Computed values

According to r²SCAN, B₃PAsSb (#156) has a volume of 14.5 Å³/atom.

According to r2SCAN+SOC, Ba2CaAu (P4/mmm) has a calculated energy gap of 0.00 eV.

At the SevenNet-l3i5 (machine-learned potential) level, Cd₂Ag₃ (#71) shows a volume of 19.2 Å³/atom.

In experiments on GaN (F-43m), the Young's modulus is 293 GPa (film, Berkovich nanoindentation), the C12 is 149 GPa (film, 515 nm, 295 K, surface Brillouin scattering) and the C44 is 157.7 GPa (film, 515 nm, 295 K, surface Brillouin scattering). In experiments on GaN (F-43m) at ambient pressure, the C11 is 285 GPa (4.7 K, picosecond acoustics). In experiments on GaN (P63mc) at ambient pressure, the shear modulus is 123 GPa (isotropic average of measured elastic constants). At the r²SCAN level, zincblende GaN (#216) (at 6 GPa) shows a shear modulus (VRH average) of 114.8 GPa, a modulus of elasticity (Hill average) of 293.7 GPa, a c11 of 308.2 GPa, a c12 of 179.3 GPa and a c44 of 168.7 GPa.

At the TM level, YScAl₂N₄ (#99) shows a volume of 11.0 Å³/atom.

At the r2SCAN+SOC level, ordered LaZnAl₀.₅Ga₀.₅ (#8) shows a mean density of states in a window of roughly ±0.4 eV centred on E_F of 0.514 states/eV per atom.

At the GGA-PBEsol level, Si3C (R3m) shows a ρ_ab (phonon-limited, 300 K) of 23.43 μΩ·cm, a phonon-limited electrical resistivity ρ_c at 300 K of 23.86 μΩ·cm, an electron-phonon coupling strength λ of 0.611 and an electron MFP at 300 K of 6.599 nm.

According to r2SCAN+SOC, Ti₂NbPt (#225) has a volume of 15.8 Å³/atom.